Calculations on WNb2C3 (space group Amm2) with r²SCAN yield a cell volume per atom of 11.2 Å³ per atom.
With r²SCAN, we obtain for ScRbGeCl6 (space group #149) (under biaxial strain of -1.5% in the (10-10) plane) a cell volume per atom of 31.1 Å³ per atom.
With r²SCAN, we obtain for trigonal Ba$_5$Ta$_4$O$_{15}$ (space group P$\bar{3}$m1) (under biaxial strain of +1% in the (0001) plane) a cell volume per atom of 14.6 Å³ per atom. Experimentally, unstrained Ba5Ta4O15 (P-3m1) has a volume of 14.23 Å³/atom (diffraction).
With r²SCAN, we obtain for triclinic ordered Mo$_{0.75}$W$_{0.25}$O$_3$ (space group P1) a cell volume per atom of 13.2 Å³ per atom.
Calculations on rhombohedral CaCu$_3$ (space group R$\bar{3}$m) with HSE yield a cell volume per atom of 18.8 Å³ per atom.
With GGA-PBEsol, we obtain for tetragonal Y$_2$HfP$_3$ (space group I4/mmm) a cell volume per atom of 20.2 Å³ per atom.
Calculations on hexagonal MoB$_2$ (space group P6$_3$/mmc) with PET-OMat-S (machine-learned potential) yield a cell volume per atom of 9.2 Å³ per atom. In experiments on MoB2 (P6/mmm), the volume is 8.27 Å³/atom (diffraction).
With HSE, we obtain for orthorhombic V$_7$Al (space group Cmmm) a cell volume per atom of 13.3 Å³ per atom.
Calculations on rhombohedral Cd$_5$PbSSe$_5$ (space group R3) with r²SCAN0 yield a cell volume per atom of 29.4 Å³ per atom.
With HSE, we obtain for Cu3Au-type Pt$_3$In (uniaxially strained by +2.4% along [001]) a cell volume per atom of 16.2 Å³ per atom. Measurements on unstrained Pt3In (Pm-3m) find a volume of 15.86 Å³/atom (diffraction).
Calculations on monoclinic CsAlSe$_3$ (space group Cc) (under biaxial strain of +0.8% in the (001) plane) with GGA-PBEsol (remark: doubtful: two programs disagree under PBEsol) yield a cell volume per atom of 32.5 Å³ per atom.
With HSE, we obtain for monoclinic NaSbO$_2$ (space group C2/c) a cell volume per atom of 16.0 Å³ per atom.